First-principles data

r2SCAN gives orthorhombic Co3 Mo3 Ru2 (space group Pmm2) (remark: doubtful) a volume of 13.7 Å³ per atom. vdW-DF-C09 gives orthorhombic Al3 Ga3 Ir2 Rh4 (space group Pmmm) (remark: doubtful: the average over energy may be far from the value at the Fermi level itself, and can even change the other way) a density of states within about 0.4 eV of the Fermi level of 0.382 states/eV per atom. PET-OMat-S (machine-learned potential) predicts that orthorhombic Ir2 O8 Ti1 W1 (space group Cmm2) ((100)-plane biaxial strain: +1%) has an energy relative to the unstrained cell of 3.483 meV/atom and a mean in-plane stress, positive in tension of 4.849 GPa. r2SCAN gives GeMg4O5 (space group I4/mmm) (at 15 GPa) (remark: doubtful) a reflectance at 589 nm of 13.52 % and an extinction coefficient at 589 nm of 0.520. r2SCAN predicts that C (space group R-3m) (+1% uniaxial strain along [0001], other dimensions held) has a calculated band gap of 0.00 eV. Experiment gives unstrained C (diamond, Fd-3m) a band gap of 5.3 eV (0 K). WC gives Ta7Ni (space group Im-3m) a density of states within about 0.2 eV of the Fermi level of 1.037 states/eV per atom. r²SCAN+D3(BJ) gives triclinic C6H8Cl6Cu2N4 (space group P-1) (biaxially strained by -2.4% in the (001) plane, cell otherwise fixed) (remark: not the ground state) a largest spin moment on one atom of 0.578 μB, an energy relative to the unstrained cell of 3.471 meV/atom and a mean in-plane stress, positive in tension of -1.933 GPa. PBEsol predicts that rhombohedral Au1 Na3 S2 (space group R32) has a mean electron effective mass of 0.53 electron masses. PET-OMAD-S (machine-learned potential) predicts that tetragonal Ga1 Pd1 Pt1 Zn1 (space group P4mm) (lattice parameters set to PtPdAgGa values) has an elastic constant C44 of 42.65 GPa, a Poisson's ratio (Hill average) of 0.367, a longitudinal speed of sound in a polycrystal of 3.743 km/s, a transverse speed of sound in a polycrystal of 1.717 km/s and an elastic Debye temperature of 233.9 K. HSE06 gives Mg3Si2GeP6 (space group C2) (remark: doubtful: it includes the strain energy of another functional's geometry) a formation energy of -0.38 eV per atom. PBEsol+SOC gives orthorhombic Co1 Ni1 Rh1 V1 (space group Pmmm) (lattice parameters set to VRhCoPt values) (remark: doubtful) a net magnetic moment of 0.20 μB per atom. GAM gives cubic Ge1 Sc2 Se4 (space group Fd-3m) a hole mass (harmonic mean over directions) of 0.453 m_e, a shear modulus (Hill average) of 10.52 GPa, a Young's modulus (Hill average) of 29.30 GPa, an elastic constant C11 of 61.48 GPa and an elastic constant C12 of 37.39 GPa. MACE-MPA-0 (machine-learned potential) predicts that cubic Ba1 Cr1 O6 Sn1 Sr1 (space group F-43m) ((001)-plane biaxial strain: +1.5%) has an energy relative to the unstrained cell of 1.623 meV/atom and a mean in-plane stress, positive in tension of 1.975 GPa. GLLB-SC predicts that monoclinic Cd1 S1 Se2 Te3 Zn5 (space group Pm) has a mean electron effective mass of 0.11 electron masses. PBEsol gives monoclinic Mg2 O7 V2 (space group C2/m) (remark: without LO-TO splitting) a highest zone-center phonon frequency of 909 cm⁻¹. r2SCAN predicts that monoclinic O8 Zn2 Zr3 (space group C2/m) has a mean electron effective mass of 0.75 electron masses. PET-OMat-S (machine-learned potential) predicts that tetragonal Co3 Ni2 (space group I4/mmm) has a bulk modulus of 177 GPa. PET-MAD-S 1.6+D3(BJ) (machine-learned potential) predicts that urea phase IV (CH4N2O) (under 1 GPa) has a volume of 7.6 Å³ per atom. optB88-vdW gives monoclinic Ge1 Sn3 W2 (space group Cm) (under +6.75% shear between [010] and [001]) a density of states within about 0.2 eV of the Fermi level of 0.301 states/eV per atom. r2SCAN gives orthorhombic Cd1 Hg2 S1 Se2 (space group Imm2) a formation energy of -0.40 eV per atom. PBEsol+SOC predicts that B2 CoSi (under uniaxial strain of +0.5% in the [111] direction) has a net magnetic moment of 0.24 μB per atom. r2SCAN gives MnFe4Al3 (space group P4/mmm) (+2% uniaxial strain along [001], other dimensions held) (remark: doubtful: it relaxed to a cell whose proportions differ from the given one's by over 8%) a net magnetic moment of 1.48 μB per atom. mBEEF predicts that rhombohedral F6 In1 Sb1 (space group R-3) has a volume of 17.0 Å³ per atom. MACE-MPA-0 (machine-learned potential) gives monoclinic As1 Br1 Cl2 Mn3 (space group Pm) a lowest optical phonon at the zone centre (negative if imaginary) of 20.91 cm⁻¹. r2SCAN gives trigonal As4 Ga5 In1 P2 (space group P3m1) a mean electron effective mass of 0.18 electron masses. HSE06 gives tetragonal P1 Y2 (space group P4/nmm) a lowest optical phonon at the zone centre (negative if imaginary) of 100.0 cm⁻¹. r²SCAN+D3(BJ) predicts that C11H7N (space group P21) has a hole mass (harmonic mean over directions) of 2.763 m_e. PBEsol predicts that rhombohedral F6 Sr1 Ti1 (space group R-3m) (remark: without LO-TO splitting) has a highest zone-center phonon frequency of 619 cm⁻¹. r2SCAN predicts that rhombohedral Pb4 Se5 Zn1 (space group R-3m) has a mean electron effective mass of 0.21 electron masses. rev-vdW-DF2 gives VOF2 (space group Imm2) (spins up-down-up-down) a net magnetic moment of 0.00 μB per atom. PBEsol predicts that NaAlSe2 (space group I4/mcm) has a volume of 22.4 Å³ per atom. Measurements on NaAlSe2 (C2/c) find a volume of 24.88 Å³/atom (diffraction). HSE06 predicts that rhombohedral Al3 Ga1 Sc2 (space group R-3m) has a volume of 17.8 Å³ per atom.